DFT results

compound; symmetry; case; method; remark; result; observed
CuAgAl2Te4; I-4; -; PET-OMAD-S (machine-learned potential); -; "G_VRH 19.09 GPa; modulus of elasticity (Hill average) 50.98 GPa; highest Γ-point phonon frequency of the simulation cell 313.8 cm^-1; energy relative to the composition-weighted average of AgAlTe₂ and CuAlTe₂ in their I4̄2d forms 5.438 meV/atom; νH 0.336; polycrystalline longitudinal elastic wave velocity vl 3.791 km/s"; -
Ag₄S₂SeSn₂Te₃; P1, No. 1; -; r2SCAN; -; "highest Γ-point phonon frequency of the simulation cell 282.7 cm^-1; energy relative to the composition-weighted average of Ag₂SnSSe₂ and Ag₂SnSTe₂ in their Cmc21 forms 2.227 meV/atom"; -
PbSTe; P6₃mc, No. 186; -; rVV10; -; V/N 29 A^3/atom; -
Au₂Ge₂MgSr; P3̄m1, No. 164; -; SCAN; -; E_form -0.7 eV/atom; -
aluminium; Pm3̄n, No. 223; -; r2SCAN; -; V/N 16 A^3/atom; Al (Fm-3m): volume = 16.60 Å³/atom (diffraction)
IrRu₂Sc₃; P4/mmm, No. 123; -; PBEsol; -; E_form -0.7 eV/atom; -
K5AuSb2; R-3m; -; MACE-MPA-0+D3(BJ) (machine-learned potential); without LO-TO splitting; maximum zone-center phonon frequency (no LO-TO splitting) 177 cm^-1; -
MgZn3STe3; Pmm2; -; PBEsol; -; E_form -0.6 eV/atom; -
AlInSSe; Pm, No. 6; -; rev-vdW-DF2; -; V/N 26 A^3/atom; -
H₂SeSr₂; P3̄m1, No. 164; -; PBE0-1/3; -; calculated energy gap 3.9 eV; -
Sn₂TaV; I4mm, No. 107; -; PBEsol; -; "elastic constant C13 79.69 GPa; elastic constant C33 187.8 GPa; elastic constant C44 46.71 GPa; νH 0.313; polycrystalline longitudinal elastic wave velocity vl 4.274 km/s; polycrystalline transverse sound velocity 2.229 km/s"; -
wurtzite zinc monoselenide; P6₃mc, No. 186; -; r2SCAN; -; "unit cell dimension a 3.999 angstrom; lattice constant c 6.571 angstrom; volumetric mass density 5.267 g/cm3; mean NN distance 2.453 angstrom; average bond length from Se to its 4 closest atoms 2.454 angstrom"; a = 3.996, c = 6.54 Å (hexagonal), density = 5.26 g/cm³ (wurtzite, 300 K)
zinc-blende CdTe; F-43m; -1.6% uniaxial strain along [110]; r2SCAN; without LO-TO splitting; maximum zone-center phonon frequency (no LO-TO splitting) 138 cm^-1; unstrained CdTe (F-43m): highest zone-centre phonon = 141 cm⁻¹ (Raman scattering)
ordered Ba₀.₈Ca₀.₂Se; R3̄m, No. 166; [0001], [11̄00] shear strain component = +2.25%; PBEsol+D3(BJ); -; calculated energy gap 1.7 eV; -
RbKS; Pnma; -; MACE-MPA-0 (machine-learned potential); -; E_form -1.0 eV/atom; -
Zr3SeS5; R3; +1% biaxial strain in the (0001) plane; r²SCAN+D3(BJ); without LO-TO splitting; maximum zone-center phonon frequency (no LO-TO splitting) 316 cm^-1; -